Computed values

We ran HSE06 on TiSi2C3 in I-4m2 and found that its computed smallest direct gap is 1.702 eV. Measurements on Ga0.5In0.5N (alloy, wurtzite, P63mc) find a band gap of 1.75 eV (film, 295 K, optical absorption). We ran GW (G0W0 from PBE) on ordered Ga0.5In0.5N in P3m1 and found that its computed smallest direct gap is 0.990 eV. Experimentally, Al0.5In0.5N (alloy, wurtzite, P63mc) has an optical gap of 2.56 eV (film, sputtered on sapphire, degenerate n-type 10^20-10^21 cm-3, Burstein-Moss shifted). We ran HSE06@PBE on InAlN2 in R-3m and found that its computed smallest direct gap is 3.562 eV. When MgZnTe2 in P-4m2 (-0.5% biaxial strain in the (001) plane) is calculated with MS2, the computed smallest direct gap is 1.988 eV.